First-principles data

formula & space group & system & measured & method & remark & result \\
\hline
NaCuCO$_{3}$ & Pnma, No. 62 & - & - & r²SCAN+rVV10 & - & density 3.57 g/cm³; energy above competing phases 33 meV/atom; cohesive energy 5.03 eV/atom \\
Ba$_{2}$ZnSi$_{3}$ & P$\bar{6}$m2, No. 187 & - & - & r²SCAN+rVV10 & - & density 4.56 g/cm³; energy above competing phases 73 meV/atom; cohesive energy 3.88 eV/atom; states at Fermi level 0.49 per eV per atom \\
MgZn2As2 & P-3m1 & - & - & r²SCAN+rVV10 & - & net magnetic moment 0.0 μB/atom \\
Si$_{3}$H & P$\bar{3}$m1, No. 164 & - & - & r²SCAN+D3 & - & calculated Kane energy of the transition across the least direct gap 0.05 eV \\
A-type Y2O3 & P-3m1 & - & Y2O3 (Ia-3): highest zone-centre phonon = 592 cm⁻¹ (powder, Raman) & HSE06 & without LO-TO splitting & highest zone-center phonon frequency 504 cm-1 \\
Li$_{9}$Hg & R$\bar{3}$m, No. 166 & - & - & r²SCAN & - & formation energy -0.1 eV/atom \\
GeICl & P2$_{1}$/m, No. 11 & gap: HSE06, wavelength: 589, thickness: 500 & - & an independent-particle absorption spectrum (r²SCAN, shifted to HSE06's gap) & - & calculated height of the onset of absorption above the band gap 0.05 eV; birefringence at 589 nm 1.612 \\
BaSrBe2Si2 & P-3m1 & - & - & r²SCAN & - & net magnetic moment 0.0 μB/atom \\
ThRuBi & F-43m & - & - & r²SCAN & - & volume 26 Å³/atom \\
VMoRuGa & F$\bar{4}$3m, No. 216 & wavelength: 633, thickness: 10 & - & PBEsol & - & mean absorption of a small sphere in water from 700 to 1350 nm 3.4 μm² per μm³; mean ε2 of the transitions between bands from 800 to 2500 nm 37.5 \\
Li2MgHfO4 & Imm2 & - & - & r²SCAN & - & volume 10 Å³/atom \\
Li$_{2}$GeTe$_{2}$ & Pmn2$_{1}$, No. 31 & gap: HSE06, wavelength: 1550, thickness: 500 & - & r²SCAN+rVV10 with independent particles and HSE06's gap, at long wavelengths & - & long-wave refractive index by independent particles 3.89; long-wave birefringence by independent particles 0.979 \\
KLaSnSe$_{3}$ & Pnma, No. 62 & - & - & HSE06 & - & volume 32 Å³/atom \\
Pd$_{2}$Cu$_{2}$Zn$_{3}$Sn & R$\bar{3}$m, No. 166 & - & - & r²SCAN+rVV10 & - & share of sunlight that a flat surface absorbs 24 %; plasmonic quality −ε1/ε2 at 800 nm 5.09 \\
In$_{3}$Te & Pm$\bar{3}$m, No. 221 & - & - & r²SCAN+rVV10 & - & net magnetic moment 0.0 μB/atom \\
Rb$_{3}$Pd$_{2}$H$_{5}$ & Immm, No. 71 & - & - & r²SCAN+rVV10, from the optical spectrum & - & plasma energy of the free electrons 3.13 eV \\
Sc2MgRu & Fm-3m & - & - & r²SCAN & - & density 4.79 g/cm³; energy above competing phases 122 meV/atom; cohesive energy 4.32 eV/atom; states at Fermi level 0.66 per eV per atom \\
Pd2CuZn & Fm-3m & - & - & r²SCAN & - & phonon-limited resistivity at 300 K along the best direction in r2SCAN 2.70 μΩ cm; ratio of the highest to the lowest resistivity by direction in r2SCAN 1; phonon-limited resistivity at 77 K by Ziman's formula in r2SCAN 0.47 μΩ cm; rise of the phonon-limited resistivity with temperature at 300 K in r2SCAN 0.355 % per K; Drude lifetime of the electrons at 300 K in r2SCAN 52.6 fs; plasma energy in r2SCAN 5.86 eV \\
tetragonal bismuth oxybromide & P4/nmm, No. 129 & - & - & r²SCAN+rVV10 & - & net magnetic moment 0.0 μB/atom \\
Tl$_{3}$CuI$_{4}$ & I$\bar{4}$3m, No. 217 & - & - & r²SCAN & - & density 6.74 g/cm³; energy above competing phases 47 meV/atom; cohesive energy 2.48 eV/atom \\
ZrOSe & P2$_{1}$3, No. 198 & - & - & r²SCAN with independent particles and HSE06's gap & - & electronic permittivity by independent particles 7.60; Abbe number 12.7; spread of the onset of absorption between polarisations 0.00 eV; limiting solar efficiency of a film 500 nm thick 0.6 %; absorption coefficient at 589 nm 0.00 per μm \\
MgSnS$_{2}$ & I4$_{1}$/amd, No. 141 & - & - & r²SCAN+rVV10 & without LO-TO splitting & highest zone-center phonon frequency 282 cm-1 \\
potassium azide & C2/m, No. 12 & gap: HSE06, wavelength: 589, thickness: 500 & KN3 (I4/mcm): size of the birefringence = 0.14 (at 589 nm, approximate value) & an independent-particle absorption spectrum (r²SCAN, shifted to HSE06's gap) & - & calculated height of the onset of absorption above the band gap 0.42 eV; spread of the onset of absorption between polarisations 0.46 eV; absorption coefficient at 589 nm 0.00 per μm; limiting solar efficiency of a film 500 nm thick 0.0 %; refractive index at 589 nm 1.76; birefringence at 589 nm 0.831 \\
La3Cd2C & P4132 & - & - & r²SCAN & - & spin polarisation of the current, negative for the minority spin 0.0 %; lowest plasma frequency of any direction 1.96 eV; highest plasma frequency of any direction 1.96 eV; resistivity times mean free path 32.2 10⁻¹⁶ Ω m²; resistivity times mean free path, along the best axis 32.2 10⁻¹⁶ Ω m²; resistivity times mean free path, along the worst axis 32.2 10⁻¹⁶ Ω m² \\